Computed values

Mg2AuIn (space group Cmmm) by vdW-DF3-opt1 -> volume per atom 19.6 Å³/atom
MnWB4 (space group Immm) by HSE06 (remark: doubtful; without LO-TO splitting) -> highest Γ-point phonon frequency 887 1/cm
InAl4P5 (space group R3m), +0.5% biaxial strain in the (0001) plane by PET-OMAD-S (machine-learned potential) -> E_strained − E_unstrained 0.563 meV per atom, mean in-plane stress σ∥ (positive = tensile) 0.825 GPa
Cd5ZnTeS3Se2 (space group Cm) by PET-OMat-S (machine-learned potential) -> shear modulus (VRH average) 15.48 GPa, isotropic Young's modulus in the Voigt–Reuss–Hill (VRH) scheme 41.84 GPa, Γ-point frequency of the computational cell's topmost phonon branch 276.3 1/cm, mixing energy relative to Cd5ZnS4Se2 and Cd5ZnTe4Se2 in the Cm structure 22.41 meV per atom, Hill-averaged Poisson ratio 0.352, polycrystalline longitudinal sound velocity 3.672 km s⁻¹
VTa2Nb2 (space group P-1) by LDA -> D(E) averaged from about 0.4 eV below to about 0.4 eV above EF 1.413 states/eV per atom
CaCdAsCl (space group R-3m), on the lattice of CaZnAsCl by r2SCAN+D3(BJ) -> average nearest-neighbor distance ⟨dNN⟩ 2.655 Å, avg. NN distance at the Cd site (4 neighbors) 2.666 Å
β-BeO, +1.5% biaxial strain in the (110) plane by optPBE-vdW -> volume per atom 7.5 Å³/atom [observed: unstrained BeO (P42/mnm): volume = 6.97 Å³/atom (diffraction)]
Ru3Pd3Ge2Si (space group Amm2) by PBEsol -> bulk modulus B0 210 GPa
AgBiS2 (space group P-4m2) by HSE06 -> formation enthalpy -0.15 eV per atom [observed: AgBiS2 (phase not stated): formation enthalpy = -118.6 kJ/mol, or -0.3073 eV/atom (298 K, EMF)]
GeSb2Te4 (space group R3m) by r2SCAN+rVV10 -> lowest zone-center optical phonon frequency (negative if imaginary) 35.06 1/cm
LaGaOSe2 (space group Pbcm) by HSE12s+SOC -> calculated bandgap energy 2.49 eV
In4Al2P3Sb3 (space group P3m1), -0.8% uniaxial strain along [11-20] by PBEsol (remark: without LO-TO splitting) -> highest Γ-point phonon frequency 420 1/cm
Na3HF2 (space group P-3m1) by HSE06+BSE -> binding energy Eb of the lowest-energy direct exciton 1.925 eV, lowest bright exciton energy 4.641 eV, refractive index at 589 nm including excitonic effects 1.654
Zn2SiO4 (space group P-3m1) by SOGGA -> formation enthalpy -1.94 eV per atom [observed: Zn2SiO4 (R-3): formation enthalpy = -1636.7 kJ/mol, or -2.4233 eV/atom (298 K)]
WMoSi2 (space group P-6m2) by LDA -> calculated bandgap energy 0.00 eV
Ti5Ir (space group Cmmm) by PBEsol (remark: without LO-TO splitting) -> highest Γ-point phonon frequency 269 1/cm
LaIr3Pt2 (space group P6/mmm) by HSE06 -> volume per atom 17.9 Å³/atom
Ba2RuAgC (space group P4/mmm) by r2SCAN -> volume per atom 26.7 Å³/atom
Rb2I2BrCl (space group Cm) by HSE06 -> calculated bandgap energy 3.05 eV
K5H4I (space group Immm) by r2SCAN (remark: doubtful) -> CBM effective mass 0.71 m_0
YInS2 (space group P6_3/mmc) by PBEsol -> formation enthalpy -1.44 eV per atom
3C-AlN, +4.5% uniaxial strain along [001], other dimensions held by PET-MAD-S 1.6 (machine-learned potential) -> E_strained − E_unstrained 19.37 meV per atom, uniaxial stress (tension positive) 13.00 GPa
Sr2ZnGa3 (space group Cm) by PBEsol -> polycrystalline longitudinal sound velocity 4.129 km s⁻¹, transverse elastic wave velocity in the polycrystal 2.518 km s⁻¹, Debye temperature ΘD from the average sound velocity 292.6 K
SrPd2Al3 (space group P6/mmm) by PBEsol+SOC -> D(E) averaged from about 0.2 eV below to about 0.2 eV above EF 0.603 states/eV per atom